{"compound": "rock salt SmTe", "space_group": "#225", "system": "4f states included as valence states", "method": "HSEsol", "calculated band gap [eV]": 0.1, "observed": "band gap 0.63 eV"}
{"compound": "pyrite-type RhSe2", "space_group": "Pa-3", "method": "revPBE", "formation energy [eV per atom]": -0.3}
{"compound": "RbC8", "space_group": "#70", "method": "r2SCAN+D3", "longitudinal speed of sound [km/s]": 9.04, "transverse speed of sound [km/s]": 5.43, "Debye temperature [K]": 364, "observed": "Debye temperature 361.9 K (calorimetric, low-temperature calorimetry)"}
{"compound": "wurtz-stannite Cu2CdSiS4", "system": "geometry optimized with r2SCAN", "method": "HSE06 with spin-orbit coupling", "calculated least direct gap [eV]": 2.33, "observed": "band gap 2.45 eV (orthorhombic)"}
{"compound": "A15 V3Ir", "space_group": "Pm-3n", "method": "r2SCAN+D3", "volume [Å³ per atom]": 13, "observed": "volume 13.70 Å³/atom (diffraction)"}
{"compound": "orthorhombic BaH2", "system": "geometry optimized with r2SCAN", "method": "AFQMC", "cohesive energy [eV per atom]": 2.78}
{"compound": "Sm2Mn3Sb4S12", "space_group": "#12", "system": "geometry optimized with r2SCAN", "method": "r2SCAN0", "remark": "4f levels left out", "calculated band gap [eV]": 2.5, "observed": "optical gap 1.5 eV"}
{"compound": "CeIn3", "space_group": "#221", "method": "HSEsol", "spin moment of Ce [μB]": 1.00, "observed": "ordered moment 0.48 μB (for Ce, neutron diffraction)"}
{"compound": "SrIn2O4", "space_group": "#62", "method": "PBE", "lattice constant a [Å]": 9.962, "lattice constant c [Å]": 11.653, "observed": "a = 9.809, b = 3.265, c = 11.449 Å (diffraction, on the paper's own axes)"}
{"compound": "antifluorite Li2S", "space_group": "Fm-3m", "method": "HSE06+D3", "calculated band gap [eV]": 4.3}
{"compound": "cyanospinel K2Zn(CN)4", "method": "rev-vdW-DF2", "elastic constant C33 [GPa]": 26.1, "elastic constant C44 [GPa]": 3.0, "elastic constant C66 [GPa]": 3.0}
{"compound": "YbP", "space_group": "#225", "method": "optB88-vdW", "volume [Å³ per atom]": 22, "observed": "volume 21.39 Å³/atom (diffraction)"}
{"compound": "BiVO2(SeO3)2", "space_group": "P21/c", "method": "revPBE+D3", "volume [Å³ per atom]": 14, "observed": "volume 13.71 Å³/atom (293 K, diffraction)"}
{"compound": "elpasolite Cs2AgInCl6", "system": "at the r2SCAN+rVV10 geometry", "method": "r2SCAN0", "calculated band gap [eV]": 3.5}
{"compound": "HoPt2", "space_group": "Fd-3m", "method": "r2SCAN+D4", "volume [Å³ per atom]": 18, "observed": "volume 18.19 Å³/atom (diffraction)"}
{"compound": "alpha-Co", "space_group": "#194", "method": "r2SCAN", "spin moment of Co [μB]": 1.89, "observed": "ordered moment 1.71 μB (powder, for Co)"}
{"compound": "LaPt", "space_group": "#63", "method": "BEEF-vdW", "volume [Å³ per atom]": 26}
{"compound": "osbornite (TiN)", "method": "HSEsol", "remark": "without LO-TO splitting", "highest zone-center phonon [cm⁻¹]": 568}
{"compound": "LiLuF4", "space_group": "#88", "method": "PBE0", "calculated band gap [eV]": 10.7, "observed": "band gap 10.4 eV (scheelite, single crystal)"}
{"compound": "K2Mn(SO4)2·2H2O", "space_group": "P-1", "method": "PBE", "formation energy [eV per atom]": -1.5, "observed": "K2Mn(SO4)2(H2O)2 (phase not stated): formation enthalpy -743.7 kcal/mol, or -1.697 eV/atom (298 K)"}
{"compound": "C15 HfCo2", "method": "r2SCAN+D4", "magnetic moment [μB per atom]": 0.7}
{"compound": "Heusler Ni2VGa", "method": "HSEsol", "volume [Å³ per atom]": 12, "observed": "volume 12.23 Å³/atom (diffraction)"}
{"compound": "La10OSe14", "space_group": "#142", "method": "r2SCAN0", "volume [Å³ per atom]": 27, "observed": "volume 26.52 Å³/atom (153 K, diffraction)"}
{"compound": "LaAu", "space_group": "#62", "method": "PBE", "volume [Å³ per atom]": 28}
{"compound": "rhombohedral B4C", "method": "PBE+D3", "volume [Å³ per atom]": 7}
{"compound": "bismoclite (BiOCl)", "method": "PBEsol", "lattice constant a [Å]": 3.879, "lattice constant c [Å]": 7.371, "observed": "a = 3.891, c = 7.369 Å (diffraction)"}
{"compound": "orthorhombic SmAlO3", "method": "revPBE+D3", "static dielectric constant": 19, "observed": "static permittivity 19"}
{"compound": "CsCl-type CsI", "space_group": "Pm-3m", "method": "RPBE", "electronic permittivity": 2.88, "observed": "electronic permittivity 3 (table mostly at 300 K)"}
{"compound": "LuFe2O4", "space_group": "R-3m", "method": "r2SCAN+rVV10", "remark": "in its own antiferromagnetic order", "magnetic moment [μB per atom]": 0.0, "observed": "net moment 0.414 μB/atom (a saturated moment, from the magnetisation)"}
{"compound": "NaBa4Sb3O12", "space_group": "#229", "method": "HSE06, corrected for spin-orbit coupling", "formation energy [eV per atom]": -2.2}
{"compound": "cubic Ag3PO4", "method": "vdW-DF2", "volume [Å³ per atom]": 15, "observed": "volume 13.68 Å³/atom (diffraction)"}
{"compound": "In(OH)3", "space_group": "#148", "method": "HSE06", "lattice constant a [Å]": 11.334, "lattice constant c [Å]": 6.869}